Fe4(PO4)3(OH)3 (C2/c): theory against experiment

Volume. Calculations give 10.62 Å³/atom with r2SCAN+U. Measurements give 10.47 Å³/atom (diffraction) and 10.53 Å³/atom (diffraction).